Calculations on S substituting for Te (4-fold site) in CsCaYTe3 [Cmcm] (1 in 18) with PBE yield a cell parameter a of 4.794 angstrom, a unit-cell edge length b of 17.33 angstrom, a lattice parameter c of 12.05 angstrom, an average bond length at the dopant site (4 nearest neighbors) of 2.777 angstrom and a relative change in volume per atom of -1.521 %.
With PBEsol, we obtain for CeRuPO [P4/nmm, no. 129] a cell parameter a of 3.971 angstrom and a lattice parameter c of 7.861 angstrom. Experiment gives CeRuPO (P4/nmm) a = 4.026, c = 8.256 Å (powder).
Calculations on N on the O site (site 2 of 3) in SnSe2O6 [P2_1/c, no. 14] (8.33% N) with PBEsol yield a cell parameter a of 4.780 angstrom, a unit-cell edge length b of 8.661 angstrom, a lattice parameter c of 6.986 angstrom, an average nearest-neighbor distance at the doped site of 1.795 angstrom and a relative change in volume per atom of -0.195 %.
With PBE, we obtain for a (100) film of LiBeAs (about 9 Å thick (on the ordered crystal's own axes)) a cell parameter a of 3.753 angstrom, a unit-cell edge length b of 6.217 angstrom, a mean nearest-neighbor separation of 2.376 angstrom and a thickness d from the bottommost to the topmost atom of 7.715 angstrom.
Calculations on BiSb3SeTe5 [Cm, no. 8] with PBE+D3(BJ) yield a cell parameter a of 7.373 angstrom, a unit-cell edge length b of 4.260 angstrom and a lattice parameter c of 19.92 angstrom.
Calculations on W2B (tungsten hemiboride) [I4/mcm, no. 140] (under -2% of biaxial strain in the (001) plane) with PBE yield a cell parameter a of 5.470 angstrom and a lattice parameter c of 4.888 angstrom. Experimentally, unstrained W2B (CuAl2 type (C16), I4/mcm) has a = 5.56, c = 4.74 Å.
Calculations on Na5ReO6 [C2/m, no. 12] with PBEsol yield a cell parameter a of 5.676 angstrom, a unit-cell edge length b of 9.728 angstrom and a lattice parameter c of 5.598 angstrom. In experiments on Na5ReO6 (C2/m), a = 5.688, c = 5.607 Å (on the paper's own axes).
With PBE, we obtain for Hf6C5 [C2/m] a cell parameter a of 5.700 angstrom, a unit-cell edge length b of 9.851 angstrom, a lattice parameter c of 5.701 angstrom, a ρ_calc of 12.45 g cm⁻³, a mean nearest-neighbor separation of 2.247 angstrom and an angle between the a and c axes of the conventional cell of 109.5 °.
Calculations on TaMoC2 [Imm2, no. 44] with PBEsol yield a cell parameter a of 2.944 angstrom, a unit-cell edge length b of 5.692 angstrom, a lattice parameter c of 5.131 angstrom, a ρ_calc of 11.62 g cm⁻³, a mean nearest-neighbor separation of 2.186 angstrom and a shortest interatomic contact of 2.184 angstrom.
With PBEsol, we obtain for TiS2 (titanium disulphide) [I-42d, no. 122] a cell parameter a of 5.405 angstrom, a lattice parameter c of 9.957 angstrom, a ρ_calc of 2.558 g cm⁻³, a mean nearest-neighbor separation of 2.259 angstrom and a shortest interatomic contact of 2.259 angstrom. When TiS2 (hexagonal, P-3m1) is measured, the density is 3.22 g/cm³.
With PBEsol, we obtain for In2Al3P4As [Cm, no. 8] a cell parameter a of 6.938 angstrom, a unit-cell edge length b of 20.02 angstrom and a lattice parameter c of 4.009 angstrom.
With PBEsol, we obtain for Ge on the Si site (next to 3 Co, 1 Ni and 6 Si) in CoNi2Si6 [P-3m1, no. 164] (1 in 24) a cell parameter a of 3.776 angstrom, a lattice parameter c of 9.344 angstrom, an average bond length at the dopant site (10 nearest neighbors) of 2.547 angstrom and a relative change in volume per atom of 0.723 %.
With PBE, we obtain for Hf4AgIn [C2/m, no. 12] a cell parameter a of 12.10 angstrom, a unit-cell edge length b of 3.313 angstrom, a lattice parameter c of 6.745 angstrom, a ρ_calc of 11.97 g cm⁻³, a mean nearest-neighbor separation of 3.016 angstrom and an angle between the a and c axes of the conventional cell of 106.1 °.
Calculations on As on the Si site (site 2 of 5) in CSi5 [P3m1, no. 156] (1 in 20) with PBE yield a cell parameter a of 3.612 angstrom, a lattice parameter c of 9.015 angstrom, an average bond length at the dopant site (4 nearest neighbors) of 2.380 angstrom and a relative change in volume per atom of 0.142 %.
With PBEsol, we obtain for Yb on the Ti site in TiSi2O6 [C222, no. 21] (1 in 4) a cell parameter a of 5.122 angstrom, a unit-cell edge length b of 9.653 angstrom, a lattice parameter c of 5.885 angstrom, an average bond length at the dopant site (4 nearest neighbors) of 2.042 angstrom and a relative change in volume per atom of 3.040 %.
With PBEsol, we obtain for Sn on the As site (next to 3 Se and 3 Te) in As3SbSe3Te3 [P1, no. 1] (1 in 9) a cell parameter a of 3.967 angstrom, a unit-cell edge length b of 6.908 angstrom, a lattice parameter c of 9.839 angstrom, an average bond length at the dopant site (6 nearest neighbors) of 2.972 angstrom and a relative change in volume per atom of 0.340 %.
Calculations on Mg3F2Br4 [I4/mmm] with PBEsol yield a cell parameter a of 7.723 angstrom, a lattice parameter c of 7.567 angstrom, a ρ_calc of 3.168 g cm⁻³, a mean nearest-neighbor separation of 2.258 angstrom and a shortest interatomic contact of 1.892 angstrom.
With PBE+D3(BJ), we obtain for Bi2Sb4Te9 [C2/m, no. 12] a cell parameter a of 22.41 angstrom, a unit-cell edge length b of 4.309 angstrom, a lattice parameter c of 11.18 angstrom, a ρ_calc of 7.058 g cm⁻³, a mean nearest-neighbor separation of 3.038 angstrom and an angle between the a and c axes of the conventional cell of 116.4 °.
With PBE, we obtain for Ga4As3P [P-43m, no. 215] a cell parameter a of 5.685 angstrom.
With PBE, we obtain for Sn2GeSeTe2 [P3m1, no. 156] a cell parameter a of 4.339 angstrom, a lattice parameter c of 11.00 angstrom, a ρ_calc of 5.965 g cm⁻³, a mean nearest-neighbor separation of 2.947 angstrom and a shortest interatomic contact of 2.895 angstrom.
Calculations on Sb on the Sn site in Si2GeSn [P-6m2, no. 187] (1 in 8) with PBEsol yield a cell parameter a of 4.062 angstrom, a lattice parameter c of 13.39 angstrom, an average bond length at the dopant site (4 nearest neighbors) of 2.619 angstrom and a relative change in volume per atom of 0.171 %.
Calculations on GaSe [P63/mmc] with PBE yield a cell parameter a of 3.827 angstrom, a lattice parameter c of 6.756 angstrom, a ρ_calc of 5.763 g cm⁻³, a mean nearest-neighbor separation of 2.781 angstrom and a shortest interatomic contact of 2.781 angstrom. Measurements on GaSe (hexagonal, layered) find a density of 5.03 g/cm³.
Calculations on SnHfO4 [Cmmm, no. 65] with r²SCAN yield a cell parameter a of 6.768 angstrom, a unit-cell edge length b of 6.819 angstrom and a lattice parameter c of 3.197 angstrom.
Calculations on RuCoSi2 [P2_1, no. 4] with PBEsol yield a cell parameter a of 4.560 angstrom, a unit-cell edge length b of 4.561 angstrom and a lattice parameter c of 4.567 angstrom.